zinc-blende SiC by DFT (r2SCAN) → volume per atom 10.3 Å^3/atom; vs observed: volume 10.35 Å³/atom (diffraction)
BaZnOS [Cmcm] by r2SCAN+D3 → unit-cell parameter a 3.936 Å, b 12.815 Å, cell parameter along the c axis 6.091 Å; vs observed: a = 3.962, b = 12.854, c = 6.117 Å (240 K, diffraction, on the paper's own axes)
AuIn$_{2}$ [Fm-3m] by MS2 → volume per atom 23.3 Å^3/atom; vs observed: volume 22.91 Å³/atom (diffraction)
Na2MnGe2Se6 [I4/mcm] by MS2 → heat of formation -0.66 eV/atom
MoOCl$_{2}$ [C2/m] by HSE06+D3 → unit-cell parameter a 12.710 Å, b 3.741 Å, cell parameter along the c axis 6.511 Å, ∠(a, c) 105.59 degrees; vs observed: a = 12.721, b = 3.755, c = 6.524 Å (monoclinic NbOCl2-type layered, on the paper's own axes)
Cs$_{2}$PdSe$_{8}$ [I4$_{1}$/acd] by r2SCAN-L → volume per atom 34.6 Å^3/atom
NaCl-type ThC by vdW-DF3-opt2 → heat of formation -0.36 eV/atom; vs observed: formation enthalpy -29.6 kcal/mol (298.15 K, combustion calorimetry)
tetragonal spinel Mn$_{3}$O$_{4}$ by revPBE, Reuss's bound, as under hydrostatic pressure → K$_{0}$ 96 GPa; vs observed: bulk modulus 137 GPa (hausmannite, powder, isothermal, pressure derivative assumed 4, static compression)
YCu2 [Imma] by RPBE → K$_{0}$ 72 GPa
Cr$_{2}$O$_{3}$ [R-3c] by r2SCANh → calculated E$_{gap}$ 3.99 eV; vs observed: band gap 3.5 eV (eskolaite)
GdAlO$_{3}$ perovskite by PBE0 → volume per atom 10.3 Å^3/atom; vs observed: volume 10.38 Å³/atom (295 K, diffraction)
red bronze KMo3O9 [C2/m] by r2SCAN+D4 → net magnetization 0.00 μ_B/atom
UB$_{2}$ [P6/mmm] by rev-vdW-DF2 → net magnetization 0.00 μ_B/atom
NH6AsO4 [I-42d] by BLYP → volume per atom 10.4 Å^3/atom; vs observed: volume 9.53 Å³/atom (diffraction)
inverse perovskite LiBaF$_{3}$ by HSE06+D3 → heat of formation -3.75 eV/atom
rock-salt LaTe [Fm-3m] by optB86b-vdW → elastic stiffness constant C$_{33}$ 156 GPa, elastic stiffness constant C$_{44}$ 7.7 GPa, elastic stiffness constant C$_{66}$ 7.7 GPa
hcp Co [P6$_{3}$/mmc] by rVV10 → K$_{0}$ 217 GPa; vs observed: bulk modulus 191.4 GPa (isothermal)
CaC2-type BaC$_{2}$ by rev-vdW-DF2 → volume per atom 22.6 Å^3/atom
inverse spinel NiFe$_{2}$O$_{4}$ [Imma] by LAK → K$_{0}$ 188 GPa; vs observed: NiFe2O4 (Fd-3m): bulk modulus 187.7 GPa (polycrystal, 298 K, adiabatic)
SbAs [R3m] by DFT (PBE) → calculated E$_{gap}$ 0.00 eV; vs observed: band gap 0 eV (metallic, no gap)
L12 ThRh$_{3}$ by PET-OMATPES (a learned potential that was trained on r2SCAN), at its own relaxed structure and not DFT's → heat of formation -0.73 eV/atom; vs observed: formation enthalpy -321.7 kJ/mol (cubic, 298 K)
triclinic CuWO$_{4}$ by r2SCAN0 → Cu spin magnetic moment m$_{s}$ 0.81 μB; vs observed: ordered moment 0.67 μB (triclinic cuproscheelite, for Cu)
CaNb2O6 [Pbcn] by DFT (PBEsol) → unit-cell parameter a 14.952 Å, b 5.763 Å, cell parameter along the c axis 5.192 Å; vs observed: a = 14.986, b = 5.748, c = 5.225 Å (powder, X-ray diffraction, on the paper's own axes)
chalcopyrite CdGeAs2 [I-42d] by optB86b-vdW → modulus of elasticity in shear (isotropic) 27.1 GPa, isotropic Young's modulus 70.1 GPa, orientation-averaged Poisson's ratio 0.294, elastic stiffness constant C$_{11}$ 83.3 GPa, elastic stiffness constant C$_{12}$ 43.8 GPa, elastic stiffness constant C$_{13}$ 45.5 GPa; vs observed: shear modulus 28 GPa, Young's modulus 76.2 GPa, Poisson's ratio 0.315, C11 98 GPa (single crystal), C12 60.5 GPa (single crystal), C13 59.6 GPa (single crystal)
LaOs$_{4}$Sb$_{12}$ [Im-3] by vdW-DF3-opt2 → unit-cell parameter a 9.380 Å; vs observed: a = 9.309 Å (filled skutterudite, powder X-ray diffraction)
fcc Ir [Fm-3m] by hybrid DFT (HSE06) → unit-cell parameter a 3.825 Å; vs observed: a = 3.83 Å (fcc, 298 K)
LuNi [Pnma] by vdW-DF-cx → heat of formation -0.50 eV/atom; vs observed: formation enthalpy -95 kJ/mol (give or take 0.023, by high-temperature direct synthesis calorimetry)
cubic NaClO$_{3}$ by rev-vdW-DF2 → modulus of elasticity in shear (isotropic) 15.6 GPa, isotropic Young's modulus 39.8 GPa, orientation-averaged Poisson's ratio 0.273, elastic stiffness constant C$_{11}$ 56.7 GPa, elastic stiffness constant C$_{12}$ 15.5 GPa, elastic stiffness constant C$_{13}$ 15.5 GPa; vs observed: shear modulus 13.8 GPa (cubic, 298 K, Hill average of single-crystal constants, ultrasonic pulse), Poisson's ratio 0.277 (cubic, 298 K, Hill average of single-crystal constants, resonance), C11 49.9 GPa (single crystal, 293 K, ultrasonic), C12 14.1 GPa (single crystal, 293 K, ultrasonic)
filled skutterudite CeFe4P12 [Im-3] by HSE06+D3 → elastic stiffness constant C$_{33}$ 409 GPa, elastic stiffness constant C$_{44}$ 150 GPa, elastic stiffness constant C$_{66}$ 150 GPa
A15 Nb3Sn [Pm-3n] by vdW-DF-cx → v$_{L}$ 5.00 km s⁻¹, S-wave velocity V$_{S}$ 2.01 km s⁻¹, θ$_{Debye}$ 257 K; vs observed: Debye temperature 228 K (calorimetric, low-temperature limit)
half-Heusler LiCdP by DFT (PBEsol) → unit-cell parameter a 6.034 Å; vs observed: a = 6.087 Å (experimental value quoted from Pearson's Handbook)
rock-salt RbI by r2SCAN, corrected for spin-orbit coupling → heat of formation -1.71 eV/atom; vs observed: formation enthalpy -80.6 kcal/mol (single crystal, 298 K)